Calculated properties

compound & space group & system & theory & remark & result & lab value \\
\hline
NbP & I4$_{1}$md & -1% biaxial strain in the (001) plane & PET-OMat-S (machine-learned potential) & - & volume per atom 16.0 Å3/atom & - \\
ScCu2GaO4 & P312 & - & PW91 & doubtful: it includes the strain energy of another functional's geometry & ΔE$_{f}$ -1.84 eV/atom & - \\
GeSi5N8 & R-3m & at 6 GPa & DFT (PBEsol) & - & volume per atom 8.5 Å3/atom & - \\
antifluorite Be$_{2}$C & - & -2.25% uniaxial strain along [111] & DFT (PBEsol) & - & volume per atom 6.6 Å3/atom & unstrained Be2C (Fm-3m): volume 6.77 Å³/atom (diffraction) \\
GeSe & Pnma & on the lattice of GeS & rev-vdW-DF2 & - & average Se-site bond length (3 nearest neighbors) 2.544 Å & - \\
Ti$_{2}$HfCN$_{2}$ & P$\bar{3}$m1 & - & DFT (PBE) & - & lowest zone-center optical phonon frequency (negative if imaginary) 125.1 1/cm & - \\
CdFeO2 & P4/mmm & - & RPBE & - & total magnetic moment per atom 1.01 μB per atom & - \\
CoGa$_{3}$ & P4$_{2}$/mnm & - & PW91 & - & N(E) within ~0.4 eV of E$_{F}$ 0.397 states/eV per atom & - \\
AlB3N4 & Amm2 & - & r2SCAN+rVV10 & - & conduction-band effective mass 0.91 mₑ & - \\
N-phase NaNbO$_{3}$ & - & - & r2SCAN meta-GGA & - & computed smallest direct gap 3.238 eV & NaNbO3 (Pbcm): smallest direct gap 4.45 eV (295 K, spectroscopic ellipsometry) \\
Ge2SiC & P-4m2 & +2% biaxial strain in the (001) plane & DFT (PBEsol) & - & out-of-plane strain ε$_{⊥}$ for the (001) orientation -1.421 % & - \\
Zr$_{4}$ZnGeC$_{2}$ & P$\bar{6}$m2 & - & PW91 & - & N(E) within ~0.2 eV of E$_{F}$ 0.563 states/eV per atom & - \\
ScPbAsI$_{2}$ & P$\bar{6}$m2 & - & rVV10 & - & ΔE$_{f}$ -0.63 eV/atom & - \\
Cs$_{2}$AgSbCl$_{6}$ double perovskite & - & +1.8% shear strain between [110] and [001] & TPSS & doubtful & hole effective mass (harmonic mean over directions) 0.430 mₑ & - \\
ScCuTi$_{2}$O$_{6}$ & I$\bar{4}$2m & - & DFT (PBE) & - & computed smallest direct gap 0.798 eV & - \\
Ni5Pd3 & I4/mmm & -0.5% biaxial strain in the (001) plane & DFT (PBEsol) & - & computed energy band gap 0.00 eV & - \\
ordered Ga$_{0.875}$Al$_{0.125}$N & Cm & -1.5% uniaxial strain along [010] & DFT (PBE) & - & hole effective mass (harmonic mean over directions) 0.466 mₑ; strain-induced change in total energy 2.399 meV atom⁻¹; uniaxial stress (tension positive) -4.340 GPa & - \\
HfZr$_{3}$CN$_{3}$ & Amm2 & -2.4% uniaxial strain along [001] & PET-OMat-S (machine-learned potential) & - & volume per atom 12.1 Å3/atom & - \\
SbAs & R3m & +1.5% shear strain between [11-20] and [0001] & WC & - & N(E) within ~0.2 eV of E$_{F}$ 0.094 states/eV per atom & - \\
Sr$_{3}$Ga$_{2}$CrO$_{8}$ & P2$_{1}$ & - & r2SCAN meta-GGA & - & total magnetic moment per atom 0.00 μB per atom & - \\
Mg3BiPAs2 & P-6m2 & at 1 GPa & PET-OMAD-S+D3(BJ) (machine-learned potential) & - & volume per atom 27.6 Å3/atom & - \\
Mn$_{3}$NiSi$_{2}$ & Pmc2$_{1}$ & - & DFT (PBE) & - & maximum site-projected spin moment 2.050 μ_B & - \\
Au$_{2}$PdInSn$_{4}$ & P2/m & +1.5% biaxial strain in the (001) plane, other dimensions held & WC & - & N(E) within ~0.2 eV of E$_{F}$ 0.440 states/eV per atom & - \\
ordered Si$_{0.5}$Ge$_{0.5}$ & Imm2 & -0.75% biaxial strain in the (100) plane & Tersoff (force field) & - & volume per atom 21.0 Å3/atom & - \\
Ni3Cu3Sn2 & Amm2 & -1.2% biaxial strain in the (100) plane & MACE-MPA-0 (machine-learned potential) & - & volume per atom 13.5 Å3/atom & - \\
Bi2TeSe & P3m1 & on the lattice of Sb2TeSe & HSE06 hybrid DFT & doubtful: the step to a band edge, which was taken from another method's bands, may not hold here & computed smallest direct gap 0.244 eV & - \\
YIn$_{2}$N$_{3}$ & P$\bar{3}$m1 & on the lattice of YSc2N3 & PET-MAD-S 1.6 (machine-learned potential) & - & C44 104.3 GPa; Poisson's ratio (Hill) 0.284; polycrystalline longitudinal elastic wave velocity v$_{l}$ 7.000 km/s; polycrystalline shear wave velocity 3.845 km/s; elastic Debye temperature θ$_{D}$ 551.5 K & - \\
Ag$_{3}$Au$_{3}$Sn$_{2}$ & Pm & on the lattice of Ag3Cu3Sn2 & DFT (PBEsol) & - & N(E) within ~0.2 eV of E$_{F}$ 0.248 states/eV per atom & - \\
Ca2PbO4 & Pbam & - & r2SCAN meta-GGA & - & theoretical density 5.993 g cm⁻³; mean nearest-neighbour (NN) spacing 2.227 Å; cell length a 5.853 Å; lattice parameter b 9.791 Å; unit cell dimension c 3.398 Å; average Ca-site bond length (7 nearest neighbors) 2.467 Å & a = 5.832, b = 9.766, c = 3.375 Å (diffraction, on the paper's own axes) \\
ZnNiPCl & I$\bar{4}$m2 & - & DFT-LDA & - & N(E) within ~0.2 eV of E$_{F}$ 0.570 states/eV per atom & - \\
WReS2Se2 & P-6m2 & +2.25% biaxial strain in the (0001) plane & r2SCAN+rVV10 & - & volume per atom 19.4 Å3/atom & - \\
Pb$_{4}$Zr$_{2}$Sb$_{2}$O$_{13}$ & Imm2 & -3.6% uniaxial strain along [100] & r2SCAN meta-GGA & - & computed smallest direct gap 2.499 eV & - \\